DFT results

With optPBE-vdW, we obtain for SnAuPr [P63mc, hexagonal] a formation energy of -0.86 eV atom⁻¹.

Calculations on ordered In0.2Al0.8N [I-4, tetragonal] with LDA yield a volume per atom of 11.1 Å^3/atom.

Calculations on NbRb2CsSe3Te [Cm, monoclinic] (+3% uniaxial strain along [010], other dimensions held) with HISS (remark: without LO-TO splitting) yield a highest optical phonon frequency at Γ of 329 cm^-1.

Calculations on NiYSb [P63/mmc, hexagonal] with LDA yield a formation energy of -0.90 eV atom⁻¹.

With r2SCAN, we obtain for In4N2PSb [P3m1, trigonal] (-3% biaxial strain in the (0001) plane) a cell length a of 3.806 angstrom, a theoretical density of 6.224 g/cc, an average distance from each atom to its closest neighbor of 2.333 angstrom, a minimum first-shell coordination distance d_min of In of 2.166 angstrom and a strain perpendicular to the (0001) plane of 2.818 %.

Calculations on InAgFr2Cl6 [Fm-3m, cubic] with PET-MAD-S 1.6 (machine-learned potential) yield a bulk modulus B of 32 GPa.

With HSE12, we obtain for Sb3AlN3P [P3m1, trigonal] (on the lattice of In3AlN3P) a density of electronic states g(E) within roughly 0.2 eV on either side of the Fermi level of 0.233 states/eV per atom.

With optPBE-vdW, we obtain for ZrSe5 [Cmcm, orthorhombic] (-2.4% uniaxial strain along [001], other dimensions held) an E(ε) − E(0) of 3.831 meV per atom and a uniaxial stress (tension positive) of -1.846 GPa.

Calculations on Ti2C (dititanium carbide) [Fd-3m, cubic] with PET-OMAD-S (machine-learned potential) yield a formation energy of -0.72 eV atom⁻¹.

Calculations on VZrN [P3m1, trigonal] with WC yield a formation energy of -1.06 eV atom⁻¹.

Calculations on Al3Ir2Y [P6/mmm, hexagonal] with r2SCAN yield a density of electronic states g(E) within roughly 0.2 eV on either side of the Fermi level of 0.523 states/eV per atom, a directionally averaged bare plasma frequency of 5.142 eV, a c-axis unscreened plasma energy of 7.018 eV, a (ρλ)_avg over directions of 12.03 10⁻¹⁶ Ω m², an in-plane ρ_0 × λ (⊥ c) of 15.99 10⁻¹⁶ Ω m² and a ρ_0 × λ (∥ c) of 8.048 10⁻¹⁶ Ω m².

Calculations on Pt4AsP6N [P1, triclinic] with LAK yield an electron effective mass of 0.89 m0.

Calculations on Al2Ag2Mg [C2/m, monoclinic] with HSE06 (remark: without LO-TO splitting) yield a highest optical phonon frequency at Γ of 326 cm^-1.

With PBEsol, we obtain for ordered Hf0.5Zr0.5Al [Amm2, orthorhombic] a density of electronic states g(E) within roughly 0.2 eV on either side of the Fermi level of 0.659 states/eV per atom, an average Fermi velocity of 4.236 10⁵ m/s, a Hill-averaged shear modulus G_H of 73.96 GPa, an aggregate Young's modulus Y (VRH) of 183.6 GPa, a directionally averaged bare plasma frequency of 4.475 eV and a (ρλ)_avg over directions of 12.70 10⁻¹⁶ Ω m².

With PBEsol, we obtain for ZnCrO4 (zinc chromate(VI)) [P2/c, monoclinic] a formation energy of -1.55 eV atom⁻¹.

Calculations on HgCd2Te3 [Pmn21] (on the lattice of PbCd2Te3) with GW (G₀W₀@r2SCAN) yield a calculated band gap of 1.66 eV.

Calculations on C5Sb4 [R3c, rhombohedral] with rVV10 (remark: without LO-TO splitting) yield a highest optical phonon frequency at Γ of 1140 cm^-1.

Calculations on TlPdTiLi [F-43m, cubic] with PET-OMAD-S (machine-learned potential) (remark: without LO-TO splitting) yield a highest optical phonon frequency at Γ of 377 cm^-1.

With r2SCAN, we obtain for Lu3YO8 [Cm, monoclinic] a highest Gamma-point phonon wavenumber of the calculated cell of 915.6 cm^-1 and a ΔE_mix vs. C2/m YO2 and C2/m LuO2 of 2.735 meV per atom.

Calculations on CsLiGeF6 [P312] with BEEF-vdW yield a formation energy of -2.85 eV atom⁻¹.

Calculations on AlInPSb [Pmm2, orthorhombic] (at 1.5 GPa) with r2SCAN+D4 yield a volume per atom of 26.4 Å^3/atom.

With PBEsol, we obtain for Hg2ZnMgSeTe3 [Pmm2, orthorhombic] a volume per atom of 30.9 Å^3/atom.

Calculations on Al2In3NSb4 [R3m, rhombohedral] with HSE06 (remark: doubtful: it includes the strain energy of another functional's geometry) yield a formation energy of -0.05 eV atom⁻¹.

Calculations on Zn4CdS3Te2 [R3m, rhombohedral] with HSE06 yield a softest optical mode frequency at q = 0 (negative if unstable) of 29.68 cm^-1.

With r2SCAN+SOC, we obtain for LiIO3 [P63] (-0.8% biaxial strain in the (0001) plane) a calculated band gap of 4.12 eV. In the lab, unstrained LiIO3 (P63) shows a band gap of 4.43 eV (experimental indirect gap at room temperature).

Calculations on CdMg5Te6 [P31m, trigonal] with r2SCAN yield a static ε_r of 7.7.

Calculations on AuAs3O8 [C2/m, monoclinic] with r2SCAN+rVV10 yield a volume per atom of 13.9 Å^3/atom.

With HSE06, we obtain for Cu3Ti [Pm-3m, cubic] (remark: doubtful; without LO-TO splitting) a highest optical phonon frequency at Γ of 235 cm^-1.

With HSE06, we obtain for PtSr3O4 [I4/mmm, tetragonal] (on the lattice of Ba3PtO4) (remark: without LO-TO splitting) a highest optical phonon frequency at Γ of 582 cm^-1.

Calculations on MgLi [P-6m2, hexagonal] with RPA@r2SCAN (remark: doubtful: it includes the strain energy of another functional's geometry) yield a formation energy of -0.02 eV atom⁻¹.

With LDA, we obtain for HgCd6S6Se [R3m, rhombohedral] (remark: doubtful: it includes the strain energy of another functional's geometry) a formation energy of -0.58 eV atom⁻¹.

With PBEsol, we obtain for NiNbTa [Ima2, orthorhombic] a formation energy of -0.22 eV atom⁻¹.